Simulation summary

tetragonal Ga3PAs2 [I-4m2, no. 119] was studied in r²SCAN+rVV10, where its VRH shear modulus G equals 50.52 GPa, its aggregate Young's modulus Y (VRH) equals 124.9 GPa, its elastic constant C11 equals 154.4 GPa, its elastic constant C12 equals 29.12 GPa and its elastic constant C13 equals 54.86 GPa.
As measured, MnBi (P63/mmc) has a volume of 24.50 Å³/atom (diffraction). Within PBEsol, orthorhombic MnBi [Cmcm, no. 63] is found to have a mean atomic volume of 21.7 A^3/atom.
A sheet of CuSnO2 was studied in PBEsol (remark: doubtful), where its electron work function equals 5.15 eV.
Within LDA, trigonal ordered Si0.5Ge0.5 [P3m1, no. 156] (+1% [1-100] uniaxial strain, lateral dimensions fixed) is found to have a strain energy per atom of 0.989 meV per atom and a σ_uniaxial (tensile > 0) of 1.660 GPa.